Computed values

moncheite (PtTe2), +1.5% shear deformation between [1-100] and [11-20]; PBEsol (remark: without LO-TO splitting); maximum zone-center phonon frequency (no LO-TO splitting): 172 cm^-1
Sn3PbSi2 [Imm2], +1.2% isotropic strain within the (100) plane; PET-OMat-S (machine-learned potential) (remark: without LO-TO splitting); maximum zone-center phonon frequency (no LO-TO splitting): 305 cm^-1
Ta2SiC [P63/mmc]; HSE06 (remark: without LO-TO splitting); maximum zone-center phonon frequency (no LO-TO splitting): 652 cm^-1
LaHTe2 [P21/m]; r2SCAN (remark: without LO-TO splitting); maximum zone-center phonon frequency (no LO-TO splitting): 2099 cm^-1
Mg3TiRh4 [P4/mmm]; PBEsol (remark: without LO-TO splitting); maximum zone-center phonon frequency (no LO-TO splitting): 347 cm^-1
YWO4 [Cmmm]; r2SCAN (remark: without LO-TO splitting); maximum zone-center phonon frequency (no LO-TO splitting): 817 cm^-1
RbAgAsCl6 [C2], cell parameters taken from KAgAsCl6; PBEsol (remark: without LO-TO splitting); maximum zone-center phonon frequency (no LO-TO splitting): 289 cm^-1
HgZn3S3Te [R3m], +1.6% uniaxial strain along [1-100], other dimensions held; PET-MAD-S 1.6+D3(BJ) (machine-learned potential) (remark: without LO-TO splitting); maximum zone-center phonon frequency (no LO-TO splitting): 323 cm^-1
ZnInGa3 [Cm]; HSE06 (remark: without LO-TO splitting); maximum zone-center phonon frequency (no LO-TO splitting): 222 cm^-1
Ru2Si [Fm-3m]; HISS (remark: without LO-TO splitting); maximum zone-center phonon frequency (no LO-TO splitting): 414 cm^-1
BiSeBr [P63mc], +2.25% isotropic strain within the (0001) plane; vdW-DF3-opt1 (remark: without LO-TO splitting); maximum zone-center phonon frequency (no LO-TO splitting): 178 cm^-1; vs expt.: BiSeBr (Pnma): highest zone-centre phonon = 180 cm⁻¹ (film, Raman)
MgHgZnSe3 [P3m1]; r2SCAN+D4 (remark: without LO-TO splitting); maximum zone-center phonon frequency (no LO-TO splitting): 300 cm^-1
YIn2GaN4 [P-42m]; PET-OMat-S (machine-learned potential) (remark: without LO-TO splitting); maximum zone-center phonon frequency (no LO-TO splitting): 598 cm^-1
RbKS5 [Cm], P = 3 GPa; r2SCAN (remark: without LO-TO splitting); maximum zone-center phonon frequency (no LO-TO splitting): 500 cm^-1
Ti2AlSiGe [Imm2], cell parameters taken from Hf2AlSiGe; r2SCAN (remark: without LO-TO splitting); maximum zone-center phonon frequency (no LO-TO splitting): 407 cm^-1
Ba2IrZnN [P4/mmm], -1% uniaxial deformation along [110]; PBEsol (remark: without LO-TO splitting); maximum zone-center phonon frequency (no LO-TO splitting): 822 cm^-1
Sc2SiO5 [Cmc21]; r2SCAN (remark: without LO-TO splitting); maximum zone-center phonon frequency (no LO-TO splitting): 1018 cm^-1
hexagonal GeSb4Te7 [P-3m1], +1.6% uniaxial strain along [1-100]; LDA (remark: without LO-TO splitting); maximum zone-center phonon frequency (no LO-TO splitting): 169 cm^-1
HfTaCSb [P63mc]; HSE06 (remark: without LO-TO splitting); maximum zone-center phonon frequency (no LO-TO splitting): 605 cm^-1
AuGaTe2 [I-42d]; BLYP+D4 (remark: without LO-TO splitting); maximum zone-center phonon frequency (no LO-TO splitting): 200 cm^-1
SrPbS2 [P4/mmm]; PET-OMat-S (machine-learned potential) (remark: without LO-TO splitting); maximum zone-center phonon frequency (no LO-TO splitting): 197 cm^-1
TlCdRhI6 [P312]; r2SCAN (remark: without LO-TO splitting); maximum zone-center phonon frequency (no LO-TO splitting): 194 cm^-1
high-pressure clinoenstatite (MgSiO3) [C2/c]; rigid-ion Morse (force field) (remark: without LO-TO splitting); maximum zone-center phonon frequency (no LO-TO splitting): 1006 cm^-1; vs expt.: MgSiO3 (R-3): highest zone-centre phonon = 802 cm⁻¹ (powder, 293 K, Raman spectroscopy)
BaSrZn2Sn2 [P-3m1]; HSE06 (remark: without LO-TO splitting); maximum zone-center phonon frequency (no LO-TO splitting): 181 cm^-1
FrRbK2OBr2 [I4mm]; PBEsol (remark: without LO-TO splitting); maximum zone-center phonon frequency (no LO-TO splitting): 256 cm^-1
BaPbWO6 [P312], at 6 GPa; r2SCAN (remark: without LO-TO splitting); maximum zone-center phonon frequency (no LO-TO splitting): 790 cm^-1
KSr2O6I [R-3], +0.75% isotropic strain within the (11-20) plane; PBEsol (remark: without LO-TO splitting); maximum zone-center phonon frequency (no LO-TO splitting): 690 cm^-1
ScSb2Se2S2Br [C2/m], -1% uniaxial deformation along [010]; SevenNet-0+D3(BJ) (machine-learned potential) (remark: without LO-TO splitting); maximum zone-center phonon frequency (no LO-TO splitting): 285 cm^-1
CaCo3B [Pm-3m]; PBEsol (remark: without LO-TO splitting); maximum zone-center phonon frequency (no LO-TO splitting): 618 cm^-1
Al3BN4 [P-43m]; r2SCAN (remark: without LO-TO splitting); maximum zone-center phonon frequency (no LO-TO splitting): 786 cm^-1
Ba2SnO4 [Fddd]; SevenNet-l3i5 (machine-learned potential) (remark: without LO-TO splitting); maximum zone-center phonon frequency (no LO-TO splitting): 622 cm^-1
MgCdS2 [R3m], -0.5% uniaxial strain along [0001]; r2SCAN (remark: without LO-TO splitting); maximum zone-center phonon frequency (no LO-TO splitting): 342 cm^-1